DFT results

Formula, Symmetry, System, Theory, Remark, Result, experiment
fergusonite LaNbO4, -, -, PET-OMAD-S (machine-learned potential), -, bulk modulus B 117 GPa, bulk modulus 111 GPa (high-pressure study to 3.3 GPa)
delta-Al3Ni2, -, +3% uniaxial strain along [0001], DFT (PBEsol), -, D(E) averaged from about 0.2 eV below to about 0.2 eV above EF 0.265 states/eV per atom; polarization-averaged intraband plasma energy 5.309 eV; ωp (basal plane) 5.720 eV; Drude plasma energy ħω_p along the c axis 4.373 eV; orientationally averaged ρλ figure of merit 13.77 10⁻¹⁶ Ω m²; basal-plane ρλ 11.96 10⁻¹⁶ Ω m², -
Nowotny–Juza LiZnN, -, at 10 GPa, DFT (PBEsol), -, atomic volume 8.9 Å³/atom, LiZnN (F-43m) at ambient pressure: volume 9.67 Å³/atom (diffraction)
B32 LiAl, -, "+3% uniaxial strain along [111], other dimensions held", DFT (r2SCAN), doubtful, ωp (basal plane) 2.436 eV, -
ZnO, -, at 6 GPa, DFT (PBE), -, atomic volume 11.9 Å³/atom, ZnO (P63mc) at ambient pressure: volume 11.80 Å³/atom (diffraction)
WC-type MoP, -, -, DFT (PBEsol), -, "basal-plane ρe-ph at 300 K 11.49 μΩ cm; ρc (phonon-limited, 300 K) 8.313 μΩ cm; λep 0.266; electron mean free path λ (300 K) 11.22 nm", -
Hf2CP, R-3m, -, DFT (PBEsol), -, atomic volume 14.7 Å³/atom, -
RhCuAl2, P3m1, -, DFT (r2SCAN), -, "basal-plane ρλ 8.342 10⁻¹⁶ Ω m²; bulk resistivity × MFP, c direction 9.460 10⁻¹⁶ Ω m²; Voigt-Reuss-Hill Poisson ratio ν_VRH 0.325; speed of sound (longitudinal, polycrystalline) 5.697 km/s; transverse elastic wave velocity in the polycrystal 2.902 km/s; θD from elastic constants 402.0 K", -
tetragonal Zr2Ag, I4/mmm, -0.75% biaxial strain in the (001) plane, DFT (PBEsol), without LO-TO splitting, highest-frequency Γ mode without LO–TO splitting 201 1/cm, -
B11 TiCu, -, at 1.5 GPa, DFT (r2SCAN), -, "basal-plane ρλ 9.627 10⁻¹⁶ Ω m²; bulk resistivity × MFP, c direction 15.90 10⁻¹⁶ Ω m²", -
trigonal ScGaAlN3, P3m1, -, GW (G₀W₀@PBE), -, calculated minimum direct band gap 3.303 eV, -
trigonal ordered Mg0.5Zn0.5Se, P3m1, -, DFT (PBEsol), -, "C13 37.25 GPa; C33 96.54 GPa; C44 15.25 GPa; Voigt-Reuss-Hill Poisson ratio ν_VRH 0.346; speed of sound (longitudinal, polycrystalline) 4.355 km/s; transverse elastic wave velocity in the polycrystal 2.114 km/s", -